According to GGA-PBEsol, CrCoAs2 (Pmc2_1) has a volume of 13.5 Å³ per atom.
According to GGA-PBE, WNbMo2 (P2/m) (constrained to the TaNbMo2 lattice) has a density of states within about 0.2 eV of the Fermi level of 0.462 states/eV per atom and a mean Fermi velocity of 7.276 10⁵ m/s.
According to MACE-MPA-0 (machine-learned potential), Ga2SiO5 (Pnma) has a shear modulus (Hill average) of 60.47 GPa, a Young's modulus (Hill average) of 156.3 GPa, a Poisson's ratio (Hill average) of 0.292, a longitudinal speed of sound in a polycrystal of 6.853 km/s, a transverse speed of sound in a polycrystal of 3.712 km/s and an elastic Debye temperature of 543.1 K.
At the r2SCAN meta-GGA level, a sheet of Sc2BiSbSe4Te2 (under an in-plane biaxial strain of +2%) shows a mean electron effective mass of 0.20 electron masses.
At the HSE03 level, perovskite YVO3 (Pnma) shows a largest spin moment on one atom of 1.535 μB. When it is measured, the ordered moment is 1.72 μB (low-temperature perovskite phase (below 75 K), single crystal, for V, neutron diffraction magnetic refinement).
At the GGA-PBEsol level, FePtNi2 (Pmm2) (uniaxial strain ∥ [100]: +1.5%) shows a volume of 12.0 Å³ per atom.
At the revPBE level, fluorite-type PtSn2 shows a formation energy of -0.42 eV per atom.
At the GGA-PBE level, a sheet of VSe2 shows a net magnetic moment of 0.33 μB per atom.
At the GLLB-SC level, ScGe2SbTe5 (P3m1) (shear strain of +1.5% between the [1-100] and [0001] directions) shows a computed band gap of 0.74 eV.
At the GGA-PBEsol level, ordered WGe0.5Si0.5O4 (Cmm2) shows a density of states within about 0.4 eV of the Fermi level of 0.282 states/eV per atom.
According to r2SCAN meta-GGA, MgZnSn2O6 (R3) has a computed smallest direct gap of 2.838 eV.
At the revPBE level, MnPtCo6 (P4/mmm) (remark: not the ground state) shows a net magnetic moment of 1.44 μB per atom.
At the DFT-LDA level, spinel MnRh2O4 shows a net magnetic moment of 0.00 μB per atom.
At the MACE-MPA-0 (machine-learned potential) level, La2LuAlO6 (R3) shows a volume of 14.0 Å³ per atom.
According to GGA-PBEsol, ordered Rb0.5Na0.5HO (Pm) (uniaxial strain ∥ [001]: -2%) (remark: without LO-TO splitting) has a highest zone-center phonon frequency of 3713 cm⁻¹.
According to LAK, SnPb2SiGe4 (Amm2) (+1.5% biaxial strain in the (010) plane, other dimensions held) (remark: doubtful: the average over energy may be far from the value at the Fermi level itself, and can even change the other way) has a density of states within about 0.2 eV of the Fermi level of 0.066 states/eV per atom.
At the MACE-MPA-0 (machine-learned potential) level, GeTiO3 (Amm2) shows a volume of 12.5 Å³ per atom.
At the GGA-PBEsol level, Hg3SnS2Te2 (P4/mmm) (constrained to the Pb3SnS2Te2 lattice) shows a density of states within about 0.2 eV of the Fermi level of 0.429 states/eV per atom.
At the r2SCAN+rVV10 level, SbBN2 (Cmm2) shows a density of states within about 0.2 eV of the Fermi level of 0.319 states/eV per atom and a mean Fermi velocity of 4.462 10⁵ m/s.
At the RPBE level, NiCoIn (P6_3/mmc) (constrained to the NiAuIn lattice) shows a net magnetic moment of 0.60 μB per atom.
According to GGA-PBEsol, ordered BaZr0.5Ti0.5O3 (Fm-3m) has a lattice constant a of 8.146 Å, a density of 6.263 g/cm³ and a mean distance to the nearest neighbour of 2.170 Å.
According to GGA-PBE, Ga3Al2As4Bi (R3m) (remark: without LO-TO splitting) has a highest zone-center phonon frequency of 340 cm⁻¹.
According to MACE-MPA-0 (machine-learned potential), SrRuO3 (I4/mcm) (ε_biax = -2.4% in the (100) plane) has an energy relative to the unstrained cell of 10.58 meV/atom and a mean in-plane stress, positive in tension of -5.749 GPa.
According to MACE-MPA-0 (machine-learned potential), HfSiC2 (P3m1) (uniaxial strain ∥ [0001]: -2%) (remark: doubtful: it relaxed to a cell whose proportions differ from the given one's by over 8%) has an energy relative to the unstrained cell of 2.507 meV/atom and a uniaxial stress, positive in tension of -3.374 GPa.
At the DFT-LDA level, ordered Ga0.6Al0.4P (Cm) (uniaxial strain ∥ [100]: -3%) shows a lattice constant a of 12.32 Å, a lattice constant b of 3.845 Å, a lattice constant c of 9.363 Å, a density of 3.556 g/cm³, a mean distance to the nearest neighbour of 2.314 Å and a shortest distance from P to its first shell of neighbours of 2.308 Å.
According to HSE06 hybrid DFT, NiPS3 (C2/m) has a computed band gap of 2.83 eV. As measured, it has an optical gap of 1.8 eV (roughly, the onset of absorption above weak d–d peaks, between 10 and 400 K, by spectroscopic ellipsometry, on a single crystal).
At the GGA-PBEsol level, a sheet of HfZrTiSe6 (under an in-plane biaxial strain of -0.75%) shows an energy relative to the unstrained cell of 0.835 meV/atom and a mean in-plane stress, positive in tension of -0.234 N/m.
At the GGA-PBE level, GeCO4 (F-43m) shows a static dielectric constant of 7.2.
According to revPBE+D3(BJ), ordered Ge0.5Si0.5O2 (Pc) (ε_biax = +1.5% in the (001) plane) has a computed band gap of 4.84 eV.
According to LAK, Sr2MgIrO6 (Fm-3m) (ε_biax = +2% in the (111) plane) has a density of states within about 0.2 eV of the Fermi level of 0.725 states/eV per atom.
According to SevenNet-l3i5 (machine-learned potential), half-Heusler LiMgAs has a volume of 20.0 Å³ per atom.
According to RPBE, PtCo7Ge7Si (Cm) (ε_biax = -3% in the (010) plane, all other strains zero) (remark: doubtful) has a density of states within about 0.4 eV of the Fermi level of 0.534 states/eV per atom.